crystal; symmetry; case; theory; remark; result; experiment
β-HgS; F-43m; -; DFT (LDA); -; "Hill-averaged shear modulus G_H 13.22 GPa; E_Hill 37.42 GPa; C11 82.63 GPa; C44 20.94 GPa; polycrystalline transverse sound velocity 1.301 km/s; Θ_D (elastic) 150.8 K"; "C11 = 81.3 GPa (cubic), C44 = 26.4 GPa (cubic); HgS (cinnabar, P3121): transverse speed of sound = 1.27 km/s; HgS (phase not stated): Debye temperature = 152 K (calorimetric, extrapolated to 0 K)"
Bi₃SbSe₂Te₄; -; freestanding sheet; RPBE; doubtful; ionization potential 5.61 eV; -
GaAl₄BN₆; P3m1; -; AM05; -; hole eff. mass (directional harmonic avg.) 0.848 mₑ; -
Cu₃PSb; Pmm2; on the lattice of Cu3PAs; PBE+D3(BJ); -; near-Fermi-level density of states (DOS, window half-width ≈ 0.2 eV) 0.439 states/eV per atom; -
VNbO₄; Cmmm; spins ferromagnetic; DFT-PBEsol; -; "near-Fermi-level density of states (DOS, window half-width ≈ 0.4 eV) 0.539 states/eV per atom; spin polarisation of the electronic states near the Fermi level 75.83 %"; -
ordered Sn₀.₂₅Ge₀.₇₅Te; Pm; +3% biaxial strain in the (001) plane; DFT (LDA); -; mean atomic volume 28.5 Å³ per atom; -
SrCaHf2O6; Fm-3m; -; MACE-MPA-0 (machine-learned potential); -; B_0 167 GPa; -
Cs₂PdC₂; P3̄m1; -; DFT-PBEsol; -; "wavenumber of the lowest-lying optical phonon at the Brillouin zone centre (negative if imaginary) 26.43 cm-1; mean electronic dielectric constant ε_∞ 5.392; n_avg (long-wavelength limit, mean over directions) 2.322"; -
Sc₂Ru₃Cu₃C₂; P4̄m2; -; DFT-PBE; -; mean atomic volume 13.2 Å³ per atom; -
Ag2CuAl; P3m1; -; DFT-PBE; -; theoretical energy gap 0.00 eV; -
Li₂AgSn; F4̄3m; -; DFT-r2SCAN; -; "near-Fermi-level density of states (DOS, window half-width ≈ 0.2 eV) 0.264 states/eV per atom; mean Fermi velocity ⟨v_F⟩ 10.21 10⁵ m/s"; -
L12 Pt₃Sn; -; -; DFT-r2SCAN; -; mean atomic volume 16.3 Å³ per atom; volume = 16.00 Å³/atom (diffraction)
ordered Zr₀.₂₅Hf₀.₇₅O₂; C222; -; MACE-MPA-0 (machine-learned potential); -; mean atomic volume 14.4 Å³ per atom; -
ordered Mg₀.₅Zn₀.₅O; R3̄m; +1.6% biaxial strain in the (0001) plane; DFT-PBEsol; -; mean atomic volume 9.8 Å³ per atom; -
3C-SiC; -; -; PBE+D3(BJ); -; ΔE_f -0.32 eV atom⁻¹; formation enthalpy = -0.325 eV/atom (3C, 298 K)
ordered Si₀.₅Ge₀.₅; Pmma; +1.2% biaxial strain in the (100) plane; DFT-PBEsol; -; mean atomic volume 21.8 Å³ per atom; -
ilmenite LiNbO₃; -; -; DFT-PBE; -; "a-axis length 5.242 Å; lattice parameter c 14.42 Å; density 4.291 g/cm³; average nearest-neighbor distance ⟨d_NN⟩ 1.947 Å"; "a = 5.212, c = 14.356 Å (diffraction); LiNbO3 (trigonal, R3c): density = 4.64 g/cm³ (X-ray density)"
ordered Nb₀.₅Ta₀.₅Si; Immm; -; DFT-PBEsol; -; ΔE_f -0.35 eV atom⁻¹; -
La₂Ag₂ZnSn; Pc; -; DFT-r2SCAN; -; ΔE_f -0.46 eV atom⁻¹; -
Ag₆CuVF₁₂; R3̄; -; PBE+U; -; net spin moment 0.00 μ_B/atom; -
TiCoBi; F4̄3m; on the lattice of ZrCoBi; mBJ; doubtful; net spin moment 0.00 μ_B/atom; -
cubic RbPbI₃; Pm3̄m; -; DFT-PBEsol; -; mean atomic volume 48.8 Å³ per atom; -
Ru₂FeNi; C2/m; -2.4% biaxial strain in the (001) plane; PW91; -; theoretical energy gap 0.00 eV; -
Os2B3C; Pmn21; -; PW91; -; near-Fermi-level density of states (DOS, window half-width ≈ 0.4 eV) 0.375 states/eV per atom; -
cubic ScN; -; -3% biaxial strain in the (001) plane, other dimensions held; DFT-PBE; -; theoretical energy gap 0.00 eV; unstrained ScN (rock salt, Fm-3m): band gap = 1.2 eV (ARPES)
PtCuOSe; R3m; -1% biaxial strain in the (10-10) plane; DFT-PBEsol; -; "near-Fermi-level density of states (DOS, window half-width ≈ 0.2 eV) 0.616 states/eV per atom; E(ε) − E(0) 1.244 meV/atom; mean in-plane normal stress in the tension-positive convention -1.459 GPa"; -
Bi₂OSBr₂; P4̄m2; -; PBE+D3(BJ); -; theoretical energy gap 1.16 eV; -
Ti₂TaVSi₄; Pmmm; -; LDA+SOC; -; near-Fermi-level density of states (DOS, window half-width ≈ 0.2 eV) 0.556 states/eV per atom; -
Zn5S3Se2; R3m; -; DFT-r2SCAN; doubtful: it includes the strain energy of another functional's geometry; ΔE_f -0.91 eV atom⁻¹; -
WMn; Pm-3m; -; PET-OMat-S (machine-learned potential); not the ground state; mean atomic volume 13.5 Å³ per atom; -
ordered Zr₀.₅Ti₀.₅O₂; Cmmm; +1.6% biaxial strain in the (100) plane, other dimensions held; DFT (LDA); -; theoretical smallest direct gap 2.137 eV; unstrained Zr0.5Ti0.5O2 (alloy, Pbcn): band gap = 3.65 eV (diffuse reflectance at room temperature)
ordered W₀.₅Mo₀.₅Te₂; P6̄m2; -; DFT (LDA); doubtful; hole eff. mass (directional harmonic avg.) 1.374 mₑ; -